Calculated properties

We ran DFT (PBE) on the pseudobrookite-type Ti3O5(001) surface (9.9 Å film) and found that its theoretical band gap is 0.00 eV. In experiments on bulk Ti3O5 (C2/m), the band gap is 0.3 eV (single crystal, 295 K, onset of optical conductivity from polarized reflectivity).

When ordered Hf0.5Zr0.5Se2 (P2_1/m, monoclinic) is calculated with PBE+D3(BJ) (remark: doubtful: the gap is so narrow that the bands may be crossed or inverted), the theoretical band gap is 0.12 eV.

We ran PBE+D3(BJ) on a two-dimensional structure of Bi1 Sb1 Se2 Te1 (R3m, rhombohedral) (2 layers) and found that its theoretical band gap is 0.56 eV. In experiments on bulk Bi1 Sb1 Se2 Te1 (tetradymite solid solution, R-3m), the band gap is 0.3 eV (77 K, scanning tunneling spectroscopy).

We ran PBE0@PBE on a two-dimensional structure of ordered Sn0.5Ge0.5S2 (P2/m, monoclinic) (1 layer) and found that its theoretical band gap is 2.47 eV.